Calculated properties

Ni₆TiGe (space group P4/mmm); rMS-RPBEl; energy of formation: -0.41 eV/atom
GaAuK₂F₆ (space group C2/m); HSE12s; calculated band gap: 5.04 eV
Sn2NiF6 (space group P-3), spins ferromagnetic; HSE06; calculated band gap: 4.58 eV
Mn3Fe3Pt2Ni4 (space group P2/m); PBEsol; volume: 12.2 Å³/atom
HfRuSi (space group Pnma); PBEsol; density of states within about 0.4 eV of the Fermi level: 0.460 states/eV per atom
Au3Cu4Si (space group P4/mmm); WC (remark: doubtful: it includes the strain energy of another functional's geometry); energy of formation: -0.02 eV/atom
CoVSi (space group F4̄3m); PBEsol; lowest optical phonon at the zone centre (negative if imaginary): 308.1 cm⁻¹
PbMgSSe (space group P6̄m2), (0001) in-plane biaxial strain of +1.6%, no out-of-plane cell relaxation; PBEsol; lowest optical phonon at the zone centre (negative if imaginary): 34.24 cm⁻¹
C₂H₈N₄O₃ (space group P2₁/c), at 0.5 GPa; rVV10; mean electron mass: 1.60 m_e
Pd₃Rh (space group Pmmn); PBEsol (remark: doubtful); density of states within about 0.2 eV of the Fermi level: 1.755 states/eV per atom
GeSi₁₂C (space group R3m), (0001) in-plane biaxial strain of +1.5%, no out-of-plane cell relaxation; PBEsol; density of states within about 0.4 eV of the Fermi level: 0.069 states/eV per atom; energy relative to the unstrained cell: 5.845 meV/atom; mean in-plane stress, positive in tension: 3.261 GPa
Sr₃BaO₃ (space group Imm2), under biaxial strain of +1% in the (001) plane; BEEF-vdW; hole mass (harmonic mean over directions): 0.561 m_e
Ni3Ag2PtCu9 (space group Cm); r2SCAN (remark: doubtful); volume: 12.5 Å³/atom
ZnHgSe₂ (space group P6₃mc); PBEsol; bulk modulus: 56 GPa
InGaAl4Sb4P2 (space group Cm); PET-OMAD-S (machine-learned potential); energy of formation: -0.17 eV/atom
Ni2Co7 (space group Immm); EAM (force field); lowest optical phonon at the zone centre (negative if imaginary): 57.21 cm⁻¹
RhCs₃F₆ (space group C2/m), -2% axial strain in the [010] direction; r2SCAN (remark: doubtful); mean electron mass: 2.37 m_e
NiPdScLi (space group F4̄3m); r²SCAN-L; density of states within about 0.2 eV of the Fermi level: 0.518 states/eV per atom; mean Fermi velocity: 4.747 10⁵ m/s
Fr4CaP2 (space group R-3m); HSE06; energy of formation: -0.21 eV/atom
TaNb2WSe8 (space group P-6m2); LAK; density of states within about 0.4 eV of the Fermi level: 0.530 states/eV per atom
Bi₂ZrHf₃P₂ (space group P3m1); PET-OMat-S (machine-learned potential); elastic constant C44: 81.94 GPa; Poisson's ratio (Hill average): 0.296; longitudinal speed of sound in a polycrystal: 4.126 km/s; transverse speed of sound in a polycrystal: 2.222 km/s; elastic Debye temperature: 264.8 K
TaNbZr2Se6Te2 (space group P3m1), on the lattice of TaNbPt2Se6Te2; rVV10; calculated band gap: 0.00 eV
SrGeBr₆ (space group R3̄m); SOGGA; volume: 35.5 Å³/atom
HfO2 (space group P42/nmc); AK13; calculated smallest direct gap: 5.500 eV; vs observed: HfO2 (monoclinic, P21/c): smallest direct gap = 5.61 eV (powder, 300 K, diffuse reflectance)
Sn₂VSe₆ (space group C2/m), +2% axial strain in the [010] direction; vdW-DF-C09; density of states within about 0.2 eV of the Fermi level: 0.554 states/eV per atom; spin polarisation near the Fermi level: 76.32 %; largest spin moment on one atom: 1.307 μB
Ag₂Sb₂MnSe₆ (space group C2/m); MACE-MPA-0 (machine-learned potential); volume: 24.6 Å³/atom
Sn2GeSeTe2 (space group P3m1), -2% biaxial strain in the (0001) plane; PBEsol; volume: 27.3 Å³/atom
n-decane (C₁₀H₂₂), at 0.5 GPa; mBJ (remark: doubtful); hole mass (harmonic mean over directions): 4.767 m_e
GaMn₃ (space group Pmm2), at 4 GPa; PBEsol+DMFT; largest lasting moment of a d shell in the paramagnet: 3.306 μB; largest instantaneous moment of a d shell: 3.526 μB
As₄Te₃ (space group R3̄m); PBEsol; density of states within about 0.2 eV of the Fermi level: 0.106 states/eV per atom; shear modulus (Hill average): 35.88 GPa; Young's modulus (Hill average): 88.64 GPa; elastic constant C11: 114.0 GPa; elastic constant C12: 34.40 GPa; elastic constant C13: 37.12 GPa
LiK₂Rb₃As₂ (space group R3̄m); AM05 (remark: doubtful: it includes the strain energy of another functional's geometry); energy of formation: -0.30 eV/atom
Al₈P₅Sb₃ (space group Amm2); PET-OMat-S (machine-learned potential); volume: 24.0 Å³/atom